[DFT-HSE06] wurtzite GaN in P63mc, Au substituting for Ga, 25% Au: theoretical maximum gap around the Fermi energy = 0.353 eV, theoretical occupied-unoccupied gap = 0.000 eV, total spin magnetic moment of the cell = 0.080 Bohr magnetons, largest on-site spin moment = 0.039 Bohr magnetons; vs experimental value: undoped GaN (wurtzite, P63mc): band gap = 3.4 eV (optical)
[DFT-HSE06] Cu2 Ni1 O4 Sn1 in P2/m, No. 10, point defect Cd_Cu (site 1 of 2), 1/8 substitution (remark: doubtful: the moment doesn't fit the electron count, so bands are partly filled on this k-mesh): theoretical maximum gap around the Fermi energy = 1.377 eV, theoretical occupied-unoccupied gap = 0.000 eV, total spin magnetic moment of the cell = 8 Bohr magnetons, largest on-site spin moment = 1.734 Bohr magnetons
[HSEsol] Cl1 Cr2 I1 Se2 in Pmm2, No. 25: theoretical maximum gap around the Fermi energy = 0.837 eV, theoretical occupied-unoccupied gap = 0.837 eV, largest on-site spin moment = 3.146 Bohr magnetons
[DFT-HSE06] Cs2 Li1 Na1 Te2 in P4̄m2, No. 115, point defect Ca_Na, 1/4 substitution: theoretical maximum gap around the Fermi energy = 2.862 eV, theoretical occupied-unoccupied gap = 0.000 eV
[DD-r2SCANH] beta-dimagnesium silicate, point defect Pb_Si, 1/8 substitution: theoretical maximum gap around the Fermi energy = 6.046 eV, theoretical occupied-unoccupied gap = 6.046 eV; vs experimental value: undoped Mg2SiO4 (forsterite, Pnma): optical gap = 7.5 eV (single crystal, onset of absorption, possibly excitonic, band gap may be higher, optical transmission)
[vdW-DF-C09] suredaite (PbSnS₃): theoretical maximum gap around the Fermi energy = 0.878 eV, theoretical occupied-unoccupied gap = 0.878 eV; vs experimental value: band gap = 1.05 eV (orthorhombic)
[HSE06+D3(BJ)] β-GaS in P63/mmc, C substituting for Ga, 25% C: theoretical maximum gap around the Fermi energy = 0.311 eV, theoretical occupied-unoccupied gap = 0.000 eV; vs experimental value: undoped GaS (hexagonal, P63/mmc): band gap = 2.59 eV (indirect)
[DFT-HSE06] As1 Ba2 N1 Zn1 in P2₁/m, No. 11, point defect Cu_Zn, 1/8 substitution: theoretical maximum gap around the Fermi energy = 1.021 eV, theoretical occupied-unoccupied gap = 0.000 eV
[GW (G0W0 from r2SCAN)] Cr1 K1 O8 S2 in P3̄, No. 147, point defect Cl_O (4-fold site), 1/24 substitution: theoretical maximum gap around the Fermi energy = 3.180 eV, theoretical occupied-unoccupied gap = 3.180 eV
[DFT-HSE06] Pd1 S3 Si1 in C2/m, No. 12, point defect Sb_Pd, 1/6 substitution (remark: doubtful: a hybrid seldom loses a moment, so this one has probably kept a false state from its start): theoretical maximum gap around the Fermi energy = 1.270 eV, theoretical occupied-unoccupied gap = 0.000 eV, total spin magnetic moment of the cell = 0.000 Bohr magnetons, largest on-site spin moment = 0.000 Bohr magnetons
[SCAN+rVV10] Al3 B2 In1 P6 in P1, No. 1, point defect Sn_In, 1/4 substitution: theoretical maximum gap around the Fermi energy = 0.908 eV, theoretical occupied-unoccupied gap = 0.000 eV
[DD-r2SCANH] M-YTaO4 in C2/c, Ge substituting for Ta, 1 in 4 (remark: doubtful: the k-mesh, or the interpolation on it, may be too coarse): theoretical maximum gap around the Fermi energy = 5.454 eV; vs experimental value: undoped YTaO4 (C2/c): band gap = 5.0 eV (transmittance)
[r2SCANh] ilmenite-type MgGeO3 in R-3: theoretical maximum gap around the Fermi energy = 5.774 eV, theoretical occupied-unoccupied gap = 5.774 eV; vs experimental value: MgGeO3 (Pbca): optical gap = 5.68 eV (polycrystal, 295 K, diffuse reflectance)
[DFT-HSE06] distrontium stannate in Cmce, No. 64, point defect Cu_Sn, 1/4 substitution: theoretical maximum gap around the Fermi energy = 2.595 eV, theoretical occupied-unoccupied gap = 1.122 eV, total spin magnetic moment of the cell = 1 Bohr magnetons, largest on-site spin moment = 0.586 Bohr magnetons; vs experimental value: undoped Sr2SnO4 (Cmce): optical gap = 4.6 eV (roughly, at an unstated temperature, by optical absorption)
[DFT (LDA)] Y3Sc2InN6 in Cm, P substituting for N (next to 2 In, 3 Sc and 1 Y), 1 in 12: theoretical maximum gap around the Fermi energy = 0.311 eV, theoretical occupied-unoccupied gap = 0.311 eV
[HISS] Ag3 Cl16 Cr3 Rb6 Se2 in P1, No. 1, pair in the middle configuration (remark: doubtful: the run may have ended in a false, metastable or unconverged electronic or spin state): theoretical maximum gap around the Fermi energy = 1.379 eV, theoretical occupied-unoccupied gap = 1.379 eV, total spin magnetic moment of the cell = 9 Bohr magnetons
[r2SCAN+D3(BJ)] CaBiO3 in R3: theoretical maximum gap around the Fermi energy = 2.301 eV, theoretical occupied-unoccupied gap = 2.301 eV
[HSE12] As1 Cu1 O4 Pb1 in P1̄, No. 2: theoretical maximum gap around the Fermi energy = 3.722 eV, theoretical occupied-unoccupied gap = 3.722 eV
[r2SCAN+D4] boron disulfide in P2₁/c, No. 14, point defect Te_S (site 2 of 4), 6.25% Te doping: theoretical maximum gap around the Fermi energy = 2.386 eV, theoretical occupied-unoccupied gap = 2.386 eV
[HSE12] delafossite silver indium oxide in R3̄m, No. 166, point defect Sb_Ag, 1/7 substitution (remark: doubtful): theoretical maximum gap around the Fermi energy = 1.067 eV; vs experimental value: undoped AgInO2 (R-3m): optical gap = 1.9 eV (optical onset)
[DSH] At1 N1 Th1 in P4/nmm, No. 129, point defect Hᵢ (q = 0), 24 atoms/cell (remark: doubtful): theoretical maximum gap around the Fermi energy = 2.040 eV
[DFT-HSE06] Li1 Rb1 Se2 Zn1 in I4̄m2, No. 119: theoretical maximum gap around the Fermi energy = 2.934 eV, theoretical occupied-unoccupied gap = 2.934 eV
[DFT-HSE06] corundum-type diindium trioxide in R3̄c, No. 167, point defect Y_In, 1/12 substitution: theoretical maximum gap around the Fermi energy = 3.009 eV, theoretical occupied-unoccupied gap = 3.009 eV; vs experimental value: undoped In2O3 (corundum type, R-3c): band gap = 3.0 eV (approximate)
[DFT-HSE06] Ag2 In2 S1 Te3 in C2, No. 5, point defect Cl_S, 1/4 substitution: theoretical maximum gap around the Fermi energy = 0.902 eV, theoretical occupied-unoccupied gap = 0.000 eV
[GW (G0W0 from r2SCAN)] Cd1 P1 Sb1 Sn1 in P1, No. 1, point defect Pb_Sn, 1/10 substitution: theoretical maximum gap around the Fermi energy = 0.258 eV, theoretical occupied-unoccupied gap = 0.258 eV
[DFT-HSE06] Si5 Sn1 in P1, No. 1, point defect Ge_Si (site 8 of 10), 1/30 substitution: theoretical maximum gap around the Fermi energy = 0.715 eV, theoretical occupied-unoccupied gap = 0.715 eV
[DFT-HSE06] Sr3MgV2O9 in P-3m1, Si substituting for V, 1 in 6: theoretical maximum gap around the Fermi energy = 1.637 eV, theoretical occupied-unoccupied gap = 0.658 eV, total spin magnetic moment of the cell = 1 Bohr magnetons, largest on-site spin moment = 0.161 Bohr magnetons
[DD-RSH-CAM] ordered Mg₀.₇₅Cd₀.₂₅Se in P4̄3m, No. 215, point defect Va_Se (q = 0), 32 atoms/cell: theoretical maximum gap around the Fermi energy = 3.267 eV, theoretical occupied-unoccupied gap = 3.267 eV
[PBEsol+D3(BJ)] Cu3PS4 in Pmn21: theoretical maximum gap around the Fermi energy = 1.104 eV, theoretical occupied-unoccupied gap = 1.104 eV
[N12] Cd2 Hg1 S6 Zn3 in P3m1, No. 156, point defect Cl_S (next to 1 Hg and 3 Zn), 1/18 substitution: theoretical maximum gap around the Fermi energy = 0.868 eV, theoretical occupied-unoccupied gap = 0.000 eV
[DFT-PBEsol] Ag2 Cu1 O4 P1 in P1, No. 1: theoretical maximum gap around the Fermi energy = 0.369 eV, theoretical occupied-unoccupied gap = 0.369 eV
[DD-r2SCANH] Be2 Cs1 I5 in C2, No. 5, point defect Va_Cs (q = 0), 32 atoms/cell (remark: doubtful: the k-mesh, or the interpolation on it, may be too coarse): theoretical maximum gap around the Fermi energy = 5.106 eV